DFT results

- ordered Sn$_{1.5}$Ge$_{1.5}$N$_4$ (space group Pm), -2.25% biaxial strain in the (001) plane, other dimensions held: GGA-PBEsol (remark: doubtful) hole mass (harmonic mean over directions) 1.738 m_e, energy relative to the unstrained cell 11.53 meV/atom
- YAlN$_2$ (space group P3m1): RPBE hole mass (harmonic mean over directions) 2.149 m_e
- Sc$_4$InAlN$_6$ (space group Cm): PET-OMAD-S (machine-learned potential) (remark: without LO-TO splitting) highest zone-center phonon frequency 668 cm-1
- Mg$_2$Zn$_2$S$_3$Se (space group P3m1): SevenNet-0 (machine-learned potential) formation energy -1.05 eV/atom
- Hf2ZrTiO8 (space group I-4): GGA-PBE mean electron effective mass 2.97 m_e
- Mg2SnSiN4 (space group I-4), -3% biaxial strain in the (001) plane: GGA-PBEsol strain normal to the (001) plane 3.959 %
- AlBa$_2$NbO$_6$ (space group P4/mmm): r²SCAN bulk modulus 170 GPa
- Hf$_2$ZrNbO$_8$ (space group Pmm2), +2% biaxial strain in the (001) plane: GGA-PBE longest distance from O to its first shell of neighbours 2.094 Å, strain normal to the (001) plane -0.809 %
- 14H-SiC, -1.5% biaxial strain in the (10-10) plane: GFN1-xTB (tight binding) mean electron effective mass 0.64 m_e; vs experiment: unstrained SiC (alpha, wurtzite, P63mc): electron mass 0.6 m_e (300 K)
- SnMgSi$_2$O$_6$ (space group C2/c): r²SCAN theoretical band gap 3.61 eV
- Cd$_4$S$_2$SeTe (space group P3m1), +3.6% shear strain between [0001] and [1-100]: GGA-PBEsol energy relative to the unstrained cell 1.359 meV/atom, shear stress 0.432 GPa
- SnFeGe (space group Ima2), no spin: GGA-PBE lattice constant a 5.243 Å, lattice constant b 6.134 Å, lattice constant c 6.110 Å, density 8.355 g/cm³, mean distance to the nearest neighbour 2.612 Å
- 2H-SnS$_2$ (space group P-3m1), -2.4% biaxial strain in the (0001) plane: PBE+D3(BJ) (remark: without LO-TO splitting) highest zone-center phonon frequency 352 cm-1; vs experiment: unstrained SnS2 (P-3m1): highest zone-centre phonon 339 cm⁻¹ (single crystal, room-temperature far-infrared reflectivity)
- NiAu2InSn (space group P3m1), at 3 GPa: PET-MAD-S 1.6 (machine-learned potential) volume 19.1 Å³/atom
- Ge$_2$HfN$_4$ (space group R3m): HSE theoretical smallest direct gap 2.197 eV
- BiSb$_3$Se$_3$Te$_3$ (space group R3m): HSE03 theoretical smallest direct gap 0.197 eV
- W2MoSi6 (space group C2/m): LDA+SOC (remark: doubtful: it includes the strain energy of another functional's geometry) formation energy -0.47 eV/atom
- CdHgNi$_4$O$_8$ (space group F-43m): LDA density 7.605 g/cm³, mean distance to the nearest neighbour 1.958 Å, lattice constant a 8.388 Å, mean distance from the Hg site to its 4 nearest neighbours 2.158 Å
- K$_3$Cl$_2$Br (space group P-6m2): GGA-PBEsol theoretical smallest direct gap 4.229 eV
- W$_2$Mo$_2$S$_5$Se$_3$ (space group P3m1): rVV10 lowest optical phonon at the zone centre (negative if imaginary) 16.68 cm⁻¹
- TiPt$_3$S$_4$Se$_4$ (space group P2/m): rVV10 density 7.127 g/cm³, mean distance to the nearest neighbour 2.507 Å, lattice constant a 6.258 Å, lattice constant b 3.657 Å, lattice constant c 10.97 Å, β of the conventional cell 90.69 °
- GeSi5N8 (space group R-3m), +1.6% biaxial strain in the (0001) plane: HSE06@PBE theoretical smallest direct gap 3.393 eV
- Ge$_2$Sb$_2$Se$_5$ (space group Cm): LDA (remark: doubtful: the gap is so narrow that the bands may be crossed or inverted) theoretical band gap 0.08 eV
- Ba$_3$SnO$_4$, two-dimensional structure, +1% uniaxial strain along a shortest lattice vector: HSE06@PBE theoretical band gap 1.26 eV
- TlInAs$_2$ (space group P4/mmm): GGA-PBEsol lattice constant a 3.768 Å, lattice constant c 6.767 Å, density 8.107 g/cm³, mean distance to the nearest neighbour 2.861 Å
- Cr3TaCN3 (space group P3m1), -1.6% uniaxial strain along [0001]: GGA-PBEsol lowest optical phonon at the zone centre (negative if imaginary) 152.0 cm⁻¹
- LiCuBi$_2$S$_6$ (space group R3), +1.2% biaxial strain in the (0001) plane: revPBE density of states within about 0.2 eV of the Fermi level 0.671 states/eV per atom
- antifluorite Mg2Sn (space group Fm-3m), at 1 GPa: GGA-PBEsol density of states within about 0.2 eV of the Fermi level 0.065 states/eV per atom
- NaCuSe (space group P4/nmm), +2% uniaxial strain along [110]: GGA-PBEsol lowest optical phonon at the zone centre (negative if imaginary) 45.25 cm⁻¹
- Cs$_2$Pt$_3$S$_2$Se$_2$ (space group Fmm2), +3% uniaxial strain along [100], other dimensions held: SevenNet-l3i5 (machine-learned potential) lowest optical phonon at the zone centre (negative if imaginary) 28.96 cm⁻¹
- ZrS$_2$ (space group P4$_2$/nmc): HSE06@PBE theoretical band gap 1.88 eV; vs experiment: ZrS2 (1T, P-3m1): band gap 1.7 eV
- cubic SrTiO$_3$, started as Pmmm: GGA-PBE (remark: doubtful: it includes the strain energy of another functional's geometry) energy relative to the Pm-3m structure -0.02 meV/atom